Within r²SCAN, PdCu6Zn2 [C2/m] is found to have a size of the Zn NMR quadrupolar coupling CQ of 3.95 MHz and a highest nuclear quadrupole resonance frequency of zinc of 1.18 MHz.
FeSeCl7 [P1] was studied in HSE06, where its maximum absolute local magnetic moment on Fe (atomic-sphere integration) equals 3.91 μB and its maximum absolute local magnetic moment on Cl (atomic-sphere integration) equals 0.18 μB.
Within r²SCAN, Fr2NaMnH6 [P-3m1] is found to have a magnitude of the Mn spin magnetic moment with spin-orbit coupling of 1.60 μB.
Within r²SCAN, Ca2Ni6AlSi [R-3] is found to have a ΔEf of -0.31 eV/atom.
Within r²SCAN, KCaSiO3(OH) [P2_1] is found to have a ΔE_hull of 17 meV/atom, a crystal binding energy relative to isolated atoms of 5.27 eV/atom and a density of 2.82 g/cm^3.
Within r²SCAN, ThPd [Pnma] is found to have a mean atomic volume of 24.4 Å³/atom. Measurements on it find a volume of 24.25 Å³/atom (diffraction).
Within r²SCAN+rVV10, NaLiGaBr3 [P21/m] is found to have a conduction-band effective mass along b of 0.42 m_e, an electron effective mass along an axis tilted 2 degrees from [101] of 0.59 m_e and an electron effective mass along an axis tilted 3 degrees from [10−1] of 3.1 m_e.
Y6Mg23Rh [Fm-3m] was studied in r²SCAN, where its L* value equals 87, its CIELAB a* equals 0.00, its CIELAB b* (+ yellow, − blue) equals 0.00 and its chroma in the CIE L*a*b* colour space equals 1.
Within r²SCAN+rVV10, Tl2SbCl3F2 [P-1] is found to have a Sb–F nearest-neighbor distance of 1.96 Å, a Sb–Cl nearest-neighbor distance of 2.65 Å and a Tl–F nearest-neighbor distance of 2.95 Å.
C10H10N4PtS4 [P-1] was studied in r²SCAN + spin-orbit coupling, where its spin splitting ΔEVB equals 0.00 meV, its valence-band spin-splitting constant equals 0.00 eV Å, its conduction-band spin splitting equals 0.00 meV and its spin-splitting parameter α of the conduction band equals 0.00 eV Å.
Within r²SCAN, MgZn2Ga2 [I4/mmm] is found to have a (ρλ)_max (worst transport axis) of 31.9 ×10⁻¹⁶ Ω m².
Within r²SCAN, double perovskite Ca2LaNbO6 is found to have a number of electrons in occupied 5d states per La atom of 1.2, a centre of gravity of the occupied La 5d states with respect to the top of the valence band of -2.36 eV, a number of electrons in occupied 4f states per La atom of 0.3, a centre of gravity of the occupied La 4f states with respect to the top of the valence band of -1.24 eV, a number of electrons in occupied 4d states per Nb atom of 2.5 and a centre of gravity of the occupied Nb 4d states with respect to the top of the valence band of -3.26 eV.
Within r²SCAN, SrAu3Al4 [P4/mmm] is found to have a width of the hyperbolic frequency range of 0.00 eV and an avg. Im ε_inter for λ from 800 to 2500 nm of 31.
Within r²SCAN, Mo12Ge3Si [Pmmm] is found to have an avg. Bader charge (Mo) of 0.21 e, an avg. Bader charge (Ge) of -0.63 e and an avg. Bader charge (Si) of -0.61 e.
SrCa3La2Sb2O12 [P1] was studied in r²SCAN shifted to the HSE06 gap, where its long-wavelength index of refraction equals 1.90, its ion-clamped dielectric constant equals 3.59, its RI at 589 nm equals 1.92, its optical birefringence (λ → ∞) equals 0.024, its optical anisotropy Δn (589 nm) equals 0.025 and its νd equals 46.
C6H7Br2NO [P2_1/c] was studied in r²SCAN+rVV10, where its mean atomic volume equals 12.1 Å³/atom. When it is measured, the volume is 12.66 Å³/atom (120 K, diffraction).